formula; symmetry; case; method; result; experiment
Bi2OF4; C2/c; -; DFT-r2SCAN; bulk modulus K 54 GPa; -
WRh5; Cmmm; interstitial O; DFT-r2SCAN; "O–host binding energy for a single guest atom -0.65 eV; change in cell volume induced by one extra oxygen atom 10.3 Å^3; difference in total cell magnetic moment (with minus without one interstitial O atom) 0.00 μB"; -
trigonal Li₂HfF₆ (lithium hexafluorohafnate); #162; -; DFT-r2SCAN; V/N 10.8 Å³/atom; volume = 11.06 Å³/atom (293 K, diffraction)
monoclinic MgAg₃Al; #14; -; DFT-r2SCAN; total magnetic moment per atom 0.00 μB/atom; -
tetragonal MnCo₅Ga₄; #123; -; r2SCAN, with faces that a learned potential relaxed and DFT didn't; energy of formation of a 5 nm nanocrystal based on surface slabs optimised with an ML potential instead of DFT -0.001 eV per atom; -
monoclinic Na₂Pb₃S₄; #12; -; optB86b-vdW; "crystallographic density Dx 5.34 g/cm3; energy above the convex hull of competing phases 45 meV/atom"; -
beta-Ca2SiO4; P21/c; -; DFT-r2SCAN; "G 56 GPa; Young's modulus of elasticity 144 GPa"; Ca2SiO4 (phase not stated): Young's modulus = 140 GPa
tetragonal Zr₂TaGe₂; #127; -; DFT-r2SCAN; "G 101 GPa; Young's modulus of elasticity 248 GPa"; -